PET-OMat-S (machine-learned potential) run on rhombohedral Na3MoO3F3 (No. 146), -4.5% biaxial strain in the (0001) plane finished: volume = 13.1 Å³ per atom [experimental value: unstrained Na3MoO3F3 (R3): volume 13.31 Å³/atom (diffraction)]
SCAN run on ε-tantalum(III) nitride (No. 189) finished: calculated band gap = 0.00 eV [experimental value: band gap 0 eV (ε, hexagonal, a metal, no gap)]
HSE06+D3(BJ) run on rhombohedral In3Te4 (No. 166), -1% biaxial strain in the (0001) plane finished: calculated band gap = 0.00 eV
GGA-PBEsol run on orthorhombic HgZn2Sn2Te5 (No. 44) finished: lowest optical phonon at the zone centre (negative if imaginary) = -76.05 cm⁻¹
DFT-LDA run on tetragonal ScPt2In (No. 119) finished: density of states within about 0.2 eV of the Fermi level = 0.360 states/eV per atom, mean Fermi velocity = 6.003 10⁵ m/s
HSE run on cubic Cr6AlGe (No. 200) finished: Poisson's ratio (Hill average) = 0.266, longitudinal speed of sound in a polycrystal = 7.761 km/s, transverse speed of sound in a polycrystal = 4.383 km/s, elastic Debye temperature = 642.5 K
GGA-PBEsol run on tetragonal ordered Cs0.5Rb0.5LiTe (No. 99) finished: elastic constant C13 = 12.01 GPa, elastic constant C33 = 26.16 GPa, elastic constant C44 = 7.12 GPa, Poisson's ratio (Hill average) = 0.264, longitudinal speed of sound in a polycrystal = 2.767 km/s, transverse speed of sound in a polycrystal = 1.566 km/s
vdW-DF2 run on rhombohedral Cs2AuF (No. 166) finished: energy of formation = -1.85 eV per atom
HSE run on Ba3Mg2Cu2As4 (P-3m1) (remark: without LO-TO splitting) finished: top optical phonon = 290 cm⁻¹
MACE-MPA-0 (machine-learned potential) run on triclinic Rb2SeSO5 (No. 1) finished: lowest optical phonon at the zone centre (negative if imaginary) = 38.87 cm⁻¹
GGA-PBEsol run on NiCuSb2 (P-3m1), -2% biaxial strain in the (11-20) plane (remark: without LO-TO splitting) finished: top optical phonon = 267 cm⁻¹
GGA-PBEsol run on monoclinic Ta9Sn2Pb (No. 12), -2.4% biaxial strain in the (100) plane finished: density of states within about 0.4 eV of the Fermi level = 0.744 states/eV per atom, energy relative to the unstrained cell = 10.72 meV/atom, mean in-plane stress, positive in tension = -3.424 GPa
SevenNet-0 (machine-learned potential) run on rhombohedral Mg2IrCu3 (No. 166) finished: shear modulus (Hill average) = 39.77 GPa, Young's modulus (Hill average) = 107.5 GPa, elastic constant C11 = 172.0 GPa, elastic constant C12 = 91.78 GPa, elastic constant C13 = 88.05 GPa, elastic constant C33 = 209.9 GPa
GGA-PBEsol run on orthorhombic ordered Cs0.5Rb0.5Li2P (No. 25) (remark: doubtful) finished: mean electronic relative permittivity = 6.001, long-wavelength refractive index (mean over directions) = 2.450
PET-MAD-S 1.6 (machine-learned potential) run on WC-type HfS (P-6m2), +1.2% biaxial strain in the (11-20) plane finished: energy relative to the unstrained cell = 4.695 meV/atom, mean in-plane stress, positive in tension = 3.607 GPa
AM05 run on monoclinic Ag2BiAsO6 (No. 5) finished: volume = 13.9 Å³ per atom